{"formula": "NdBiOS₂", "sg": "#129", "xc": "the study of doping limits (r2SCAN+rVV10, against HSE06's band edges)", "n-type Fermi-level pinning position below the conduction band edge [eV]": -0.42, "p-type doping limit relative to the valence band maximum [eV]": 0.51}
{"formula": "Fe₁₁Ti₅O₂₄", "sg": "#1", "xc": "HSE06", "calculated band gap [eV]": 1.26}
{"formula": "Co₂AsTe₂", "sg": "#194", "xc": "PBEsol", "rigidity modulus [GPa]": 36, "Young modulus [GPa]": 94}
{"formula": "SrNi₄O₈", "sg": "#166", "xc": "r2SCAN+U", "remark": "without LO-TO splitting", "top zone-centre optical mode [cm-1]": 653}
{"formula": "Gd₃YV₄O₁₆", "sg": "#21", "xc": "r2SCAN+U", "remark": "the magnetic order is undecided", "net magnetization [μ_B/atom]": 0.29}
{"formula": "alpha-copper(II) orthovanadate", "case": "(1 -1 0) facet", "xc": "r2SCAN+U", "surface energy γ [J/m²]": 0.60}
{"formula": "β-iron disilicide", "xc": "the Wannier-Mott model (on r2SCAN's masses and permittivity)", "remark": "by the Wannier-Mott model", "calculated excitonic binding energy entering the optical bandgap [eV]": 0.01}
{"formula": "Ba2In2O5", "sg": "Ima2", "xc": "HSE06", "calculated band gap [eV]": 2.29, "expt.": "optical gap = 2.94 eV (at an unstated temperature, by diffuse reflectance spectroscopy, on a polycrystal)"}
{"formula": "NiSbS₃", "sg": "#12", "xc": "r2SCAN", "ρ_calc [g/cm3]": 4.46, "decomposition energy ΔE_d (compound minus competing phases) [meV/atom]": 236, "E_coh [eV/atom]": 3.36}
{"formula": "Cs3CaEu4Mo8O32", "sg": "P1", "xc": "HSE06", "calculated band gap [eV]": 0.00}
{"formula": "Y2CdGe2", "sg": "P4/mbm", "xc": "r2SCAN", "ρ_calc [g/cm3]": 6.47, "decomposition energy ΔE_d (compound minus competing phases) [meV/atom]": -37, "E_coh [eV/atom]": 4.23, "DOS(E_F) [per eV per atom]": 0.29}
{"formula": "Sc₃Al₅O₁₂", "sg": "#230", "xc": "r2SCAN", "net magnetization [μ_B/atom]": 0.00}